{"formula": "β-Sn3N4", "sg": "P63/m", "xc": "DFT-PBE", "unit-cell edge length a [Å]": 8.936, "lattice parameter c [Å]": 3.470, "mass per unit volume [g/cc]": 5.705, "mean nearest-neighbour distance [Å]": 2.051, "smallest interatomic separation [Å]": 2.047, "experiment": "Sn3N4 (γ, spinel, Fd-3m): density = 7.42 g/cm³"}
{"formula": "ordered Mg₀.₅Zn₀.₅O (112̄0)", "sg": "R3̄m", "case": "film thickness 9.0 Å", "xc": "PBE0@PBE", "ionization potential (IP) [eV]": 6.66}
{"formula": "Al₄CuRh (100)", "sg": "I422", "case": "film thickness 6.0 Å", "xc": "DFT-PBEsol", "surface energy [J m⁻²]": 1.77}
{"formula": "rutile TiO₂", "sg": "P4₂/mnm", "xc": "r2SCAN0", "calculated widest gap in the density of states around E_F [eV]": 4.419, "calculated electronic gap between occupied and empty levels [eV]": 4.419, "experiment": "band gap = 3.05 eV (rutile, crystalline)"}
{"formula": "AuTlP₂", "sg": "R3m", "case": "neutral phosphorus-on-thallium antisite (PTl), 28-atom cell, μ_i = μ_i(pure element)", "xc": "DFT-PBEsol", "formation enthalpy [eV]": -1.62}
{"formula": "cubic ReO₃", "case": "niobium replacing rhenium (NbRe), 1 out of 8", "xc": "vdW-DF-C09", "remark": "doubtful: it includes the strain energy of another functional's geometry", "substitution energy [eV]": -2.93}
{"formula": "Sr3Zr2SnO9", "sg": "Cmmm", "xc": "DFT-PBEsol", "electron effective mass [m₀]": 0.47}
{"formula": "ZnPbSeTe", "sg": "R3m", "xc": "PET-MAD-S 1.6+D3(BJ) (machine-learned potential)", "Voigt–Reuss–Hill shear modulus [GPa]": 11.83, "polycrystalline Young's modulus (Hill) [GPa]": 30.34, "single-crystal elastic constant C11 [GPa]": 63.60, "single-crystal elastic constant C12 [GPa]": 22.75, "single-crystal elastic constant C13 [GPa]": 8.94, "single-crystal elastic constant C33 [GPa]": 26.20}
{"formula": "PtMnSe₄", "case": "2D slab", "xc": "WC", "ionization potential (IP) [eV]": 5.32}
{"formula": "bcc Fe", "sg": "Im-3m", "xc": "DFT-PBEsol", "unit-cell edge length a [Å]": 2.786, "experiment": "a = 2.866 Å (bcc, polycrystal, 298 K, high-purity vacuum-melted iron)"}
{"formula": "zincblende GaP", "sg": "F4̄3m", "case": "neutral gallium monovacancy (VGa), 32-atom host supercell", "xc": "DFT (LDA)", "remark": "doubtful: the moment doesn't fit the electron count, so bands are partly filled on this k-mesh", "net magnetic moment of the simulation cell (spin only) [μ_B]": 1.888, "maximum atom-resolved spin moment [μ_B]": 0.141}
{"formula": "rhombohedral Bi", "sg": "R-3m", "case": "(0001) surface, 19.2 Å film", "xc": "DFT (LDA)", "work function Φ [eV]": 4.39, "experiment": "Bi (R-3m): work function = 4.22 eV (relatively uncertain value, photoemission)"}
{"formula": "CuCoGe₂ (100)", "sg": "Pmn2₁", "case": "film thickness 5.2 Å", "xc": "vdW-DF2", "work function Φ [eV]": 4.40}
{"formula": "ordered Hf₀.₅Zr₀.₅O₂ (001)", "sg": "P2₁", "case": "film thickness 5.2 Å", "xc": "DFT-PBEsol", "surface energy [J m⁻²]": 2.20}
{"formula": "WSeTe", "case": "indium replacing tungsten (InW) in a sheet, 1 out of 12", "xc": "vdW-DF-cx", "remark": "doubtful", "net magnetic moment of the simulation cell (spin only) [μ_B]": 0.995}
{"formula": "hexagonal ReB₂ (101̄0)", "case": "film thickness 5.0 Å", "xc": "DFT-PBE", "work function Φ [eV]": 4.63}
{"formula": "ZnBe₃O₄ (110)", "sg": "Amm2", "case": "film thickness 5.1 Å", "xc": "DFT-PBEsol", "surface energy [J m⁻²]": 1.27}
{"formula": "Na₂S", "case": "film with its surfaces parallel to the (111) planes, thickness of about 11 Å, with substitution of the outermost Na by Li", "xc": "PBE+D3(BJ)", "ionization potential (IP) [eV]": 5.15}
{"formula": "ordered KCl₀.₈I₀.₂", "sg": "C2/m", "case": "neutral chlorine monovacancy (VCl) (site 2 of 2), 30-atom host supercell", "xc": "HSE06@PBE", "remark": "doubtful", "net magnetic moment of the simulation cell (spin only) [μ_B]": 0.970}
{"formula": "ordered Mg₀.₃₇₅Zn₀.₆₂₅O", "sg": "P3m1", "case": "neutral zinc-on-magnesium antisite (ZnMg) (site 2 of 3), 48-atom host supercell", "xc": "HSE06@PBE", "calculated widest gap in the density of states around E_F [eV]": 3.088, "calculated electronic gap between occupied and empty levels [eV]": 3.088}
{"formula": "Cs2TiCl4Br2", "sg": "Imm2", "xc": "SevenNet-0+D3(BJ) (machine-learned potential)", "volume per atom [Å^3/atom]": 31.8}
{"formula": "trigonal K₂GeF₆", "xc": "PET-MAD-S 1.6 (machine-learned potential)", "volume per atom [Å^3/atom]": 13.9, "experiment": "volume = 14.13 Å³/atom (diffraction)"}
{"formula": "ordered SnTe₀.₇₅S₀.₂₅", "sg": "Pm3̄m", "xc": "PET-OMat-S (machine-learned potential)", "volume per atom [Å^3/atom]": 31.0}
{"formula": "tetragonal ReCsO₄ (001)", "sg": "I4₁/amd", "case": "film thickness 7.3 Å", "xc": "DFT (LDA)", "calculated electronic band gap [eV]": 4.26}